Calculated properties

Calculations on tetragonal CdGeBi2 (space group I-42d) (in the CdPbBi2 lattice) with PET-OMAD-S (machine-learned potential) yield a lowest optical phonon frequency at Γ (imaginary shown as negative) of 27.41 cm⁻¹. With PET-OMat-S (machine-learned potential), we obtain for tetragonal Mg2BC2 (space group I4/mmm) a lowest optical phonon frequency at Γ (imaginary shown as negative) of 211.7 cm⁻¹. With PET-OMAD-S+D3(BJ) (machine-learned potential), we obtain for epsilon-InSe (space group P-6m2) (+2.25% shear strain between [1-100] and [0001]) a lowest optical phonon frequency at Γ (imaginary shown as negative) of 22.38 cm⁻¹. With DFT-HSE06, we obtain for Ni2Ga2Sn (space group P-3m1) (-4.5% biaxial strain in the (0001) plane, other dimensions held) a lowest optical phonon frequency at Γ (imaginary shown as negative) of 135.1 cm⁻¹. Calculations on monoclinic In2TaF8 (space group C2/m) with rVV10 yield a lowest optical phonon frequency at Γ (imaginary shown as negative) of -128.9 cm⁻¹. Calculations on tetragonal PtV (space group P4/mmm) with PET-OMat-S (machine-learned potential) yield a lowest optical phonon frequency at Γ (imaginary shown as negative) of 166.9 cm⁻¹. With SevenNet-0 (machine-learned potential), we obtain for trigonal Pt2Ir (space group P-3m1) a lowest optical phonon frequency at Γ (imaginary shown as negative) of 48.46 cm⁻¹. With DFT-HSE06, we obtain for tetragonal ZnGa2GeN4 (space group I-4) a lowest optical phonon frequency at Γ (imaginary shown as negative) of 184.9 cm⁻¹. With DFT-PBEsol, we obtain for wurtzite GaP (space group P63mc) (-1.5% biaxial strain in the (11-20) plane) a lowest optical phonon frequency at Γ (imaginary shown as negative) of 69.40 cm⁻¹, a κ_l,avg (300 K) of 108.5 W/mK, a κ_L (⊥ c, 300 K) of 111.7 W/mK, a lattice thermal conductivity parallel to c (300 K) of 102.3 W/mK and a mean phonon thermal conductivity κ_ph at room temperature, excluding phonon-isotope scattering of 120.1 W/mK. In experiments on GaP (F-43m), the thermal conductivity is 110 W/(m K) (298 K, undoped). In experiments on unstrained GaP (F-43m), the thermal conductivity is 77 W/(m K) (300 K, handbook value). In experiments on unstrained GaP (zincblende, F-43m), the thermal conductivity is 0.8 W/(cm K) (300 K). Calculations on cubic MgCaRb2F6 (space group Fm-3m) (external pressure of 3 GPa) with HISS yield a lowest optical phonon frequency at Γ (imaginary shown as negative) of 77.30 cm⁻¹. Calculations on orthorhombic Cs2H2FBr3 (space group Fmm2) with DFT-PBEsol yield a lowest optical phonon frequency at Γ (imaginary shown as negative) of -33.45 cm⁻¹, a mean high-frequency relative permittivity of 2.652 and a n_∞ (orientational average) of 1.629. With MACE-MPA-0 (machine-learned potential), we obtain for orthorhombic Pt2SrBaO6 (space group Amm2) a lowest optical phonon frequency at Γ (imaginary shown as negative) of 71.63 cm⁻¹. Calculations on tetragonal Zn2Ru4NbGe (space group P4/mmm) with PET-OMat-S (machine-learned potential) yield a lowest optical phonon frequency at Γ (imaginary shown as negative) of 93.53 cm⁻¹. With BEEF-vdW, we obtain for zinc-blende mercuric selenide (space group F-43m) (-2% (110) biaxial strain) a lowest optical phonon frequency at Γ (imaginary shown as negative) of 109.0 cm⁻¹. Calculations on tetragonal CuZnTeF (space group P4/nmm) with DFT-HSE06 yield a lowest optical phonon frequency at Γ (imaginary shown as negative) of -45.10 cm⁻¹. With MACE-MPA-0 (machine-learned potential), we obtain for Zr4Ta4SiGe3 (space group Amm2) a lowest optical phonon frequency at Γ (imaginary shown as negative) of -29.04 cm⁻¹. With DFT-r2SCAN, we obtain for wolframite-type NiMoO4 (space group P2/c) (-3% biaxial strain in the (001) plane, other dimensions held) (remark: not the ground state) a lowest optical phonon frequency at Γ (imaginary shown as negative) of 122.2 cm⁻¹. Calculations on cubic VAu3Se4 (space group P-43m) ((110)-plane biaxial strain: +1.5%, cell clamped out of plane) with DFT-HSE06 yield a lowest optical phonon frequency at Γ (imaginary shown as negative) of 29.60 cm⁻¹. With DFT-PBEsol, we obtain for orthorhombic NiBaAs2 (space group Cmcm) a lowest optical phonon frequency at Γ (imaginary shown as negative) of 66.49 cm⁻¹. Calculations on tetragonal strontium hafnate ((100)-plane biaxial strain: +4.5%, cell clamped out of plane) with DFT-r2SCAN yield a lowest optical phonon frequency at Γ (imaginary shown as negative) of -55.18 cm⁻¹, a mean high-frequency relative permittivity of 4.081 and a n_∞ (orientational average) of 2.020. With DFT-PBEsol, we obtain for CsInW2O8 (space group P-3m1) (-1% biaxial strain in the (10-10) plane) a lowest optical phonon frequency at Γ (imaginary shown as negative) of -28.49 cm⁻¹, a mean high-frequency relative permittivity of 2.872 and a n_∞ (orientational average) of 1.695. Calculations on In2S3 (space group C2/m) with DFT (LDA) yield a lowest optical phonon frequency at Γ (imaginary shown as negative) of -31.96 cm⁻¹. With DFT-PBEsol, we obtain for GaAl5P5As (space group Cm) (at 3 GPa) a lowest optical phonon frequency at Γ (imaginary shown as negative) of 74.74 cm⁻¹, a mean high-frequency relative permittivity of 8.816 and a n_∞ (orientational average) of 2.969. Calculations on TeOF2 (space group P1) with PET-OMat-S+D3(BJ) (machine-learned potential) yield a lowest optical phonon frequency at Γ (imaginary shown as negative) of 116.8 cm⁻¹.